DFT results

DFT (PBEsol) run on fcc Cu finished: bulk modulus = 166 GPa; vs measured: bulk modulus = 138 GPa (293 K, 99.9% purity)
optB88-vdW run on NaNbSe2 in P63/mmc finished: bulk modulus = 67 GPa
PET-OMat-S (machine-learned potential) run on Ga₃AlP₂Sb₂ in Fmm2, No. 42 finished: bulk modulus = 57 GPa
DFT (PBE) run on B2 FeCo in Pm3̄m, No. 221 finished: bulk modulus = 191 GPa; vs measured: bulk modulus = 188 GPa (300 K)
SevenNet-l3i5 (machine-learned potential) run on Sn₂Ge₃Si₃ in P3m1, No. 156 finished: bulk modulus = 58 GPa
PET-OMat-S (machine-learned potential) run on ZrTi₃Nb₂N₆ in P4/mmm, No. 123 finished: bulk modulus = 263 GPa
r2SCAN meta-GGA run on AgSbS₂ in R3m, No. 160 finished: bulk modulus = 62 GPa
PET-MAD-S 1.6 (machine-learned potential) run on simple cubic Bi, 0.5 GPa finished: bulk modulus = 49 GPa; vs measured: Bi (R-3m) at ambient pressure: bulk modulus = 31.3 GPa (293 K)
MACE-MPA-0 (machine-learned potential) run on wurtzite HgTe in P6₃mc, No. 186, initial structure: wurtzite finished: bulk modulus = 35 GPa; vs measured: HgTe (zincblende, F-43m): bulk modulus = 42.3 GPa
SevenNet-l3i5 (machine-learned potential) run on LiNbBr₃ in P6₃/mmc, No. 194 (remark: doubtful: it relaxed to a cell whose proportions differ from the given one's by over 8%) finished: bulk modulus = 20 GPa
SevenNet-l3i5 (machine-learned potential) run on PdNiSn₂ in Pmc2₁, No. 26 finished: bulk modulus = 89 GPa
PET-OMat-S (machine-learned potential) run on FeNi3AgAl3 in P4mm finished: bulk modulus = 149 GPa
Stillinger-Weber (force field) run on Zn₃SeTe₂ in Imm2, No. 44 finished: bulk modulus = 69 GPa
GFN1-xTB (tight binding) run on B₂NP in P3̄m1, No. 164 finished: bulk modulus = 91 GPa
WC run on α-Sn finished: bulk modulus = 43 GPa; vs measured: bulk modulus = 43 GPa (diamond cubic (alpha))
DFT (PBEsol) run on In4GaAlP6 in Cm finished: bulk modulus = 73 GPa
rigid-ion Morse (force field) run on MgZnSn₂O₆ in R3, No. 146 finished: bulk modulus = 149 GPa
PET-OMat-S (machine-learned potential) run on RuPdNiSi6 in Imm2 finished: bulk modulus = 145 GPa
SevenNet-0 (machine-learned potential) run on GaInSb₂ in C2/m, No. 12 finished: bulk modulus = 39 GPa
MACE-MPA-0 (machine-learned potential) run on La₃LiAu₂O₆ in C2/m, No. 12 finished: bulk modulus = 82 GPa
MACE-MPA-0 (machine-learned potential) run on Ta₄Co₇Cu in C2/m, No. 12 finished: bulk modulus = 231 GPa
PET-OMat-S (machine-learned potential) run on SrMgO₂ in Pnma, No. 62 finished: bulk modulus = 99 GPa
GFN1-xTB (tight binding) run on Ga₅P₃As₂ in R3m, No. 160 finished: bulk modulus = 64 GPa
r2SCAN+D3(BJ)-ATM run on InAl₂P₂Sb in P3m1, No. 156 finished: bulk modulus = 71 GPa
rev-vdW-DF2 run on SnGe₃Se₃Te in Pm, No. 6 finished: bulk modulus = 27 GPa
PET-OMat-S (machine-learned potential) run on ZrTiAs₂ in P3m1, No. 156, ordered, space group P3m1, 32% unlike pairs finished: bulk modulus = 116 GPa
DFT-LDA run on In2CS in P3m1 finished: bulk modulus = 81 GPa
DFT (PBEsol) run on BaScBO3F2 in P-62c finished: bulk modulus = 68 GPa
MACE-MPA-0 (machine-learned potential) run on Zr₅CN₄ in C2/m, No. 12 finished: bulk modulus = 249 GPa
rigid-ion Morse (force field) run on alpha-cristobalite SiO₂ in P4₁2₁2, No. 92 finished: bulk modulus = 17 GPa; vs measured: bulk modulus = 11.5 GPa (single crystal, X-ray diffraction under pressure)
revPBE+D3(BJ)-ATM run on ScAsO₄ in I4̄, No. 82 finished: bulk modulus = 10 GPa
DFT (PBE) run on hexagonal close-packed Pd finished: bulk modulus = 170 GPa; vs measured: Pd (Fm-3m): bulk modulus = 195.4 GPa (0 K, low-temperature limit)